First-principles data

r2SCAN run on chalcopyrite-type ZnSnSb2, substitutional phosphorus on the antimony site (P_Sb), site fraction 1/16 (remark: doubtful: the k-mesh, or the interpolation on it, may be too coarse) finished: cell length a = 6.322 angstrom, unit cell dimension c = 12.40 angstrom
evGW@r²SCAN run on Ca2GeS4 (P2_1), neutral vacant calcium site (Va_Ca) (site 1 of 2), calculated in a cell of 28 atoms finished: computed widest band gap in the vicinity of the Fermi level = 4.461 eV, computed gap between the highest occupied and lowest unoccupied levels = 4.461 eV
optB88-vdW run on CdZn3Se4 (Pmm2), substitutional indium on the zinc site (In_Zn) (site 2 of 2), site fraction 1/12 (remark: doubtful: it includes the strain energy of another functional's geometry) finished: substitution energy = 1.16 eV
TM run on HfRe3S4Te4 (R3m), neutral hafnium self-interstitial (Hf_i), calculated in a cell of 24 atoms finished: D(E) averaged from about 0.4 eV below to about 0.4 eV above E_F = 0.388 states/eV per atom
HSEsol run on LaAgO (P4/nmm) finished: computed gap between the highest occupied and lowest unoccupied levels = 0.000 eV
HSE12s run on Ag12Zn3Ga (P4/mmm) finished: D(E) averaged from about 0.4 eV below to about 0.4 eV above E_F = 0.250 states/eV per atom
TM run on Fe3ZnAl4 (P4/mmm) (remark: doubtful) finished: D(E) averaged from about 0.4 eV below to about 0.4 eV above E_F = 0.669 states/eV per atom, degree of spin polarisation around E_F = 4.76 %, highest spin magnetic moment among all atomic sites = 2.010 Bohr magnetons
r²SCAN+SOC run on Y3AgZn2(101) surface (P4/mmm), 10.1 Å thick layer finished: surface energy per unit area = 1.39 J m-2
r2SCAN run on Sr3Ga2O6(101) surface (I4/mmm), 3.8 Å thick layer finished: electron affinity (EA) = 2.93 eV
PBEsol run on Mo2Rh3Co3 (P-6m2), neutral Mo vacancy (site 2 of 2), 24-atom cell, from the pure elements finished: E_form = 3.03 eV
HSE12s run on Y2Pt4Ga3Si (C222), substitutional indium on the gallium site (In_Ga) (4-fold site), site fraction 1/9 finished: D(E) averaged from about 0.4 eV below to about 0.4 eV above E_F = 0.326 states/eV per atom
HISS run on Ta5CN4 (P-6m2) finished: D(E) averaged from about 0.4 eV below to about 0.4 eV above E_F = 0.214 states/eV per atom
HSE06 run on Ti2Ni3Si4 (P21/c), Hf substituting for Ti, 1 in 8 finished: D(E) averaged from about 0.4 eV below to about 0.4 eV above E_F = 0.310 states/eV per atom
HISS run on Cd3AsI3 (Pm) finished: computed widest band gap in the vicinity of the Fermi level = 2.113 eV, computed gap between the highest occupied and lowest unoccupied levels = 2.113 eV
AM05 run on Sr2SnO4 (Cmce), substitutional indium on the tin site (In_Sn), site fraction 1/4 finished: computed widest band gap in the vicinity of the Fermi level = 3.026 eV, computed gap between the highest occupied and lowest unoccupied levels = 0.000 eV [experiment: undoped Sr2SnO4 (Cmce): optical gap 4.6 eV (roughly, at an unstated temperature, by optical absorption)]
LDA run on CuAl5, (110) film, about 9 Å thick ({111} on the underlying cubic axes), with Mg for the outermost Al finished: computed bandgap energy = 0.00 eV
SevenNet-0 (machine-learned potential) run on Co6Ni3Cu (Amm2) finished: bulk modulus B = 164 GPa
r2SCAN run on Hf2NbCr2C5 (R3m) finished: D(E) averaged from about 0.4 eV below to about 0.4 eV above E_F = 0.292 states/eV per atom, degree of spin polarisation around E_F = 35.74 %, highest spin magnetic moment among all atomic sites = 2.153 Bohr magnetons
optPBE-vdW run on Sc2ZrCo3 (P4/mmm) finished: D(E) averaged from about 0.4 eV below to about 0.4 eV above E_F = 0.615 states/eV per atom, degree of spin polarisation around E_F = 18.14 %, highest spin magnetic moment among all atomic sites = 0.704 Bohr magnetons
GAM run on Pt2PdCu3 (P4/mmm), neutral vacant copper site (Va_Cu) (next to 4 Cu, 4 Pd and 4 Pt), calculated in a cell of 54 atoms finished: D(E) averaged from about 0.4 eV below to about 0.4 eV above E_F = 0.947 states/eV per atom
HISS run on Ti3TaNb (C2/m), (110) surface, 6.4 Å film (remark: doubtful: it includes the strain energy of another functional's geometry) finished: surface energy per unit area = 2.38 J m-2
r2SCAN run on Co2Pd6Ni(100) surface (Fmmm), 7.6 Å thick layer finished: magnetic moment = 0.79 μ_B/atom
HISS run on CdHg4SSe4 (I-4m2) finished: computed minimum direct band gap = 0.544 eV
HSE06 run on HfInSe2 (R3m) finished: D(E) averaged from about 0.2 eV below to about 0.2 eV above E_F = 0.339 states/eV per atom, average Fermi velocity = 5.991 10⁵ m/s
r2SCAN run on WPd6In (P4/mmm), neutral vacant tungsten site (Va_W), 32-atom supercell, referenced to the pure elements finished: E_form = -0.52 eV
HSE06 run on VPd3, (111) film, about 11 Å thick, with Pt for the outermost Pd finished: D(E) averaged from about 0.2 eV below to about 0.2 eV above E_F = 0.459 states/eV per atom, degree of spin polarisation around E_F = 20.85 %, highest spin magnetic moment among all atomic sites = 2.107 Bohr magnetons
PBEsol+D3(BJ) run on RbNaHg2Br6(11-20) surface (R-3), 10.7 Å thick layer finished: valence band maximum below the vacuum level = 6.56 eV
r2SCAN run on Ca3Pt7Al2 (C2/m) finished: D(E) averaged from about 0.4 eV below to about 0.4 eV above E_F = 0.408 states/eV per atom
PBEsol run on K2NaGaAs2, (010) thin film, approximately 7 Å thick, with Rb on the outermost K sites finished: valence band maximum below the vacuum level = 1.93 eV
BEEF-vdW run on Ta4MoS10 (R3m), V substituting for Ta (site 4 of 4), 8.33% V (remark: doubtful) finished: D(E) averaged from about 0.4 eV below to about 0.4 eV above E_F = 0.476 states/eV per atom, degree of spin polarisation around E_F = -3.66 %, total spin moment m_s of the cell = 2.455 Bohr magnetons
r2SCAN run on AgAlS2 (P3m1), substitutional antimony on the silver site (Sb_Ag), site fraction 1/9 finished: cell length a = 3.528 angstrom, unit cell dimension c = 7.000 angstrom, mean distance between the dopant and its 4 nearest neighbours = 2.915 angstrom, relative variation of the volume per atom = 2.797 %
PBEsol run on Pt2PdNi6 (P42/mnm) finished: computed bandgap energy = 0.00 eV